Simulation summary

formula  space group  case  theory  remark  result  experimental value
B$_{4}$P$_{3}$N  No. 44  +1% biaxial strain in the (010) plane  DD-RSH-CAM  -  calculated E$_{g}$ (direct) 1.255 eV  -
NbTe2Br2  P-1  +4.5% biaxial strain in the (001) plane  M06-HF  -  calculated E$_{g}$ (direct) 6.023 eV  -
zinc titanium nitride (ZnTiN$_{2}$)  No. 122  +4.5% biaxial strain in the (001) plane, other dimensions held  DFT-PBEsol  -  calculated E$_{g}$ (direct) 2.493 eV  -
KYS$_{2}$  No. 166  -  DFT (LDA)  -  calculated E$_{g}$ (direct) 2.718 eV  -
Li$_{4}$SrP$_{2}$  No. 166  -  DFT-PBEsol  -  calculated E$_{g}$ (direct) 1.726 eV  -
B1 yttrium nitride  -  +1.5% biaxial strain in the (001) plane  TASK  -  calculated E$_{g}$ (direct) 1.474 eV  unstrained YN (Fm-3m): smallest direct gap = 1.45 eV (powder, optical absorption edge)
1T-hafnium diselenide  -  -  rev-vdW-DF2  -  calculated E$_{g}$ (direct) 1.447 eV  smallest direct gap = 2.02 eV (1T, reflectivity)
MgIn$_{2}$SeS$_{3}$  No. 1  -  MGGAC  -  calculated E$_{g}$ (direct) 2.856 eV  -
MgRuO$_{4}$  No. 30  +0.8% biaxial strain in the (001) plane  DFT-HSE06  doubtful: it relaxed to a cell whose proportions differ from the given one's by over 8%  calculated E$_{g}$ (direct) 1.097 eV; ΔE vs. the undeformed cell 0.997 meV/atom; average in-plane stress (tensile positive) 1.845 GPa  -
KPtO6I  P312  +0.75% biaxial strain in the (11-20) plane  DFT-HSE06  -  calculated E$_{g}$ (direct) 3.871 eV  -
ordered CdS$_{0.4}$Se$_{0.6}$  No. 160  -0.5% biaxial strain in the (0001) plane  r²SCANh  -  calculated E$_{g}$ (direct) 1.591 eV  -
Mg$_{2}$ZnSSe$_{2}$  No. 36  -  HSE12  -  calculated E$_{g}$ (direct) 3.874 eV  -
AgInTe2O8  C2/m  -1.5% biaxial strain in the (001) plane  DFT-PBEsol  -  calculated E$_{g}$ (direct) 0.660 eV  -
Sn$_{3}$Se$_{2}$Te  No. 11  on the lattice of Pb3Se2Te  DFT-HSE06  -  calculated E$_{g}$ (direct) 0.554 eV  -
NaInO2  R3m  -  DFT-HSE06  -  calculated E$_{g}$ (direct) 3.434 eV  NaInO2 (R-3m): band gap = 3.9 eV (powder)
barium orthogermanate (Ba$_{2}$GeO$_{4}$)  No. 40  on the lattice of Sr2GeO4  PBE0  -  calculated E$_{g}$ (direct) 6.381 eV  -